Computed values

beta-BiI (C2/m)
functional: DFT-HSE06
calculated band gap: 1.25 eV
experiment: band gap 0.09 eV (ARPES)

Li2Zn2In3P5 (I-4m2)
functional: DD-r2SCANH with spin-orbit coupling
calculated band gap: 1.80 eV

Hg₃Se₂Cl₂ (I2₁3)
functional: DFT-HSE06
calculated band gap: 2.89 eV
experiment: band gap 3.2 eV (diffuse reflectance)

LaPaN₂Se (P2/m)
functional: r2SCAN+rVV10
calculated band gap: 1.52 eV

Na₂PdBr₄ (C2/m)
functional: DD-r2SCANH with spin-orbit coupling
calculated band gap: 3.41 eV

SbB₅As₄O₂₀ (I-4), start: r²SCAN
functional: GW (G0W0 from r2SCAN)
calculated band gap: 7.22 eV

AgBiCdSe₃ (P3m1)
functional: DFT-r2SCAN
calculated band gap: 0.55 eV

NaCdP (P4/nmm)
functional: DFT-HSE06
calculated band gap: 0.96 eV

LiSbS₂ (Pmn2₁)
functional: DFT-HSE06
calculated band gap: 1.03 eV

ZnIn₂SnN₄ (I-42m)
functional: DFT-r2SCAN
calculated band gap: 0.11 eV

Cs₄PtH₄ (I4/mmm)
functional: r2SCAN+rVV10
calculated band gap: 1.74 eV

AsSeI (P2₁/c)
functional: DD-r2SCANH with spin-orbit coupling
calculated band gap: 2.12 eV

CsNbW₂O₉ (Cmm2)
functional: DFT-HSE06
calculated band gap: 3.74 eV

LaCuGa₆ (P4/mmm)
functional: DFT-r2SCAN
calculated band gap: 0.00 eV

ordered Ga₀.₂Al₀.₈ (Cmcm)
functional: DFT-PBEsol
calculated band gap: 0.00 eV

ordered CuBr₀.₅Cl₀.₅ (P-4m2)
functional: DFT-HSE06
calculated band gap: 2.31 eV

Cs₂O (Fm-3m)
functional: DFT-r2SCAN
calculated band gap: 2.05 eV
experiment: Cs2O (R-3m): band gap 2.0 eV

RuRhSb₂ (P2₁/c)
functional: DFT-r2SCAN
calculated band gap: 0.00 eV

Ga(H₂PO₂)₃ (R-3)
functional: DFT-r2SCAN
calculated band gap: 6.00 eV

NbSBr (R3m)
functional: DD-r2SCANH with spin-orbit coupling
calculated band gap: 0.98 eV

MgIn2Se4 (R-3m)
functional: G0W0 with spin-orbit coupling
calculated band gap: 1.60 eV

Cu3AuB4Se8 (P-4)
functional: r2SCAN+rVV10
calculated band gap: 1.79 eV

LiAlH₄ (P2₁/c)
functional: DFT-HSE06
calculated band gap: 4.71 eV

hexagonal Ag2O (P-3m1)
functional: DFT-r2SCAN
calculated band gap: 0.00 eV
experiment: Ag2O (Pn-3m): band gap 1.2 eV (300 K)

Hg₂SnSe₄ (I-4)
functional: DFT-HSE06
calculated band gap: 0.88 eV

RbYSe2 (R-3m)
functional: G0W0 with spin-orbit coupling
calculated band gap: 3.41 eV

AlPO4 (C2221)
functional: DFT-HSE06
calculated band gap: 7.59 eV
experiment: AlPO4 (phase not stated): optical gap 8.1 eV

Li₃MgZrN₃ (R3m)
functional: DFT-HSE06
calculated band gap: 2.41 eV

BS (P-3m1)
functional: r2SCAN+rVV10
calculated band gap: 2.30 eV
experiment: BS (rhombohedral (r-BS), R-3m): optical gap 3.1 eV (powder, absorption onset at 400 nm, p-type, UV-vis absorption)

Li2HgSiTe4 (I-4)
functional: DFT-r2SCAN
calculated band gap: 2.00 eV

TeCl₄ (Pna2₁)
functional: DD-r2SCANH with spin-orbit coupling
calculated band gap: 3.68 eV

BaZnAsH (P3m1)
functional: G0W0 with spin-orbit coupling
calculated band gap: 1.90 eV